Computed values

We ran rev-vdW-DF2 on the Nb-Ni compound NbNi<sub>5</sub> [#216] and found that its DOS near E<sub>F</sub> (about ±0.4 eV) is 0.986 states/eV per atom.
When neutral P on the Cu site in lanthanum copper phosphide (LaCu<sub>4</sub>P<sub>3</sub>) [#123] (32-atom cell, from the pure elements) is calculated with DFT (PBEsol), the defect formation energy is 1.44 eV.
We ran r2SCAN meta-GGA on the (100) surface of niobium molybdenum oxide (NbMoO<sub>4</sub>) [#119] (4.0 Å film) and found that its mean nearest-neighbor separation is 1.879 Å, its film thickness (nucleus to nucleus) is 2.932 Å and its smallest interatomic separation is 1.794 Å.
When the (11-20) surface of zinc hafnium nitride (ZnHfN<sub>2</sub>) [#156] (8.1 Å film) is calculated with HSE12, the E<sub>vac</sub> − E<sub>VBM</sub> is 5.06 eV.
When a neutral vanadium vacancy defect in calcium cobalt vanadium oxide (CaCo<sub>3</sub>V<sub>4</sub>O<sub>12</sub>) [#204] (40-atom cell, from the pure elements) is calculated with AM05 (remark: doubtful: it includes the strain energy of another functional's geometry), the defect formation energy is 4.98 eV.
When the Fe-Au compound FeAu<sub>4</sub> [#139] is calculated with EAM (force field), the incompressibility is 165 GPa.
When Zr4TaN4 [I4/m] is calculated with DFT (PBEsol) (remark: without LO-TO splitting), the highest Γ-point phonon frequency is 583 cm⁻¹.
We ran HSE06 hybrid DFT on the (110) surface of Hf-Au-Cu compound Hf<sub>2</sub>Au<sub>3</sub>Cu [#99] (4.9 Å film) (remark: doubtful: it includes the strain energy of another functional's geometry) and found that its γ<sub>surf</sub> is 1.23 J/m^2.
We ran r2SCAN meta-GGA on the Ta-V-Cr-Mo compound TaVCr<sub>4</sub>Mo<sub>2</sub> [#115] and found that its volume is 13.5 Å3/atom.
When Nb substituting for Hf in HfPd2Cu [Pmmn] (1 in 8) is calculated with DFT (PBEsol), the substitution energy is 1.22 eV.
We ran HSE06 hybrid DFT on the (10-10) surface of Pb6STe5 [P-3m1] (3.9 Å film) and found that its mean nearest-neighbor separation is 2.935 Å, its film thickness (nucleus to nucleus) is 4.043 Å and its smallest interatomic separation is 2.861 Å.
When B2 PdCu [#221] is calculated with optB86b-vdW (remark: doubtful: the average over energy may be far from the value at the Fermi level itself, and can even change the other way), the DOS near E<sub>F</sub> (about ±0.4 eV) is 1.142 states/eV per atom.
We ran HSEsol on a (100) film of LaPtAuAl2 (about 9 Å thick (on the ordered crystal's own axes), with Mg for the outermost Al) and found that its DOS near E<sub>F</sub> (about ±0.2 eV) is 0.473 states/eV per atom.
When the (110) surface of La-Pt-Cu compound La<sub>3</sub>Pt<sub>2</sub>Cu<sub>4</sub> [#12] (7.9 Å film) is calculated with DFT (PBEsol), the γ<sub>surf</sub> is 1.26 J/m^2.
When the (11-20) surface of Ca-Y compound CaY<sub>3</sub> [#187] (3.6 Å film) is calculated with r2SCAN meta-GGA (remark: doubtful: the cells may differ in a second way, such as a distortion that only some of them made, so their differences needn't come from the stated change), the E<sub>vac</sub> − E<sub>F</sub> is 2.72 eV.
We ran DFT (PBEsol) on Be substituting for Ga (site 2 of 2) in monoclinic Ga2S3 [Cc] (1 in 12) (remark: doubtful) and found that its net spin magnetisation per cell is 0.287 μ_B and its maximum site-projected spin moment is 0.081 μ_B.
When the (010) surface of iron silicide (Fe<sub>5</sub>Si) [#65] (11.8 Å film) is calculated with HSE06 hybrid DFT, the DOS near E<sub>F</sub> (about ±0.2 eV) is 0.352 states/eV per atom, the near-E<sub>F</sub> spin polarization is -36.70 % and the maximum site-projected spin moment is 3.118 μ_B.
When the (100) surface of Zr-Al compound Zr<sub>3</sub>Al<sub>2</sub> [#136] (3.8 Å film) is calculated with vdW-DF2 (remark: doubtful: it includes the strain energy of another functional's geometry), the γ<sub>surf</sub> is 1.63 J/m^2.
We ran DFT (PBEsol) on a (001) thin film of Sc-Zr-Co compound Sc<sub>3</sub>Zr<sub>2</sub>Co<sub>2</sub> (about 15 Å thick (on the ordered crystal's own axes)) and found that its E<sub>vac</sub> − E<sub>F</sub> is 2.78 eV.
When CaSi<sub>2</sub>O<sub>5</sub> [#2] is calculated with SCAN+rVV10 (remark: doubtful: it includes the strain energy of another functional's geometry), the formation energy is -3.24 eV atom⁻¹. As measured, it has a formation enthalpy of -2483 kJ/mol (by high-temperature oxide melt calorimetry).
When zinc cadmium mercury oxide (ZnCdHgO<sub>3</sub>) [#12] is calculated with HSE06 hybrid DFT (remark: doubtful), the directionally averaged hole effective mass (harmonic mean) is 0.982 m_e.
We ran SOGGA on the CuGePS(11-20) surface [#160] (3.7 Å film) and found that its E<sub>vac</sub> − E<sub>CBM</sub> is 4.14 eV.
We ran DFT (PBEsol) on a neutral Ge vacancy defect in Y<sub>2</sub>Ge<sub>2</sub>Bi [#127] (30-atom cell, from the pure elements) and found that its defect formation energy is 0.93 eV.
When Hf<sub>2</sub>NbCN<sub>2</sub> [#107] is calculated with r2SCAN meta-GGA, the volume is 11.6 Å3/atom.
We ran PBEsol+DMFT on rhodium platinum zinc oxide (RhPt<sub>2</sub>ZnO<sub>6</sub>) [#65] and found that its maximum dynamically screened moment of a d shell in the paramagnetic state is 0.234 μ_B and its maximum short-time (τ = 0) d-shell moment is 1.230 μ_B.
When Pb substituting for Tl (site 2 of 2) in CoTl<sub>2</sub>GeO<sub>6</sub> [#146] (1 in 8) is calculated with r2SCAN meta-GGA (remark: doubtful: two programs disagree under PBEsol), the substitution energy is -0.44 eV.
When Ge4SeTe3 [P2/c] is calculated with BEEF-vdW, the effective mass of electrons is 0.09 m_e.
When Bi substituting for Zn in zinc metagermanate ilmenite (1 in 8) is calculated with DFT (PBEsol), the substitution energy is 3.43 eV.
We ran r2SCAN meta-GGA on the (10-10) surface of La-Ni-Ga compound LaNi<sub>2</sub>Ga [#194] (14.4 Å film) and found that its computed energy gap is 0.00 eV.
We ran DFT-LDA on the (0001) surface of Sc-Rh-Ni compound Sc<sub>4</sub>RhNi<sub>2</sub> [#166] (7.2 Å film) and found that its DOS near E<sub>F</sub> (about ±0.2 eV) is 0.703 states/eV per atom.
We ran SevenNet-l3i5 (machine-learned potential) on calcium silver fluoride (CaAgF<sub>3</sub>) [#161] and found that its volume is 16.4 Å3/atom.
We ran r2SCAN meta-GGA on the (0001) surface of hexagonal LaBr3 [P63/m] (20.0 Å film) and found that its E<sub>vac</sub> − E<sub>CBM</sub> is 3.49 eV.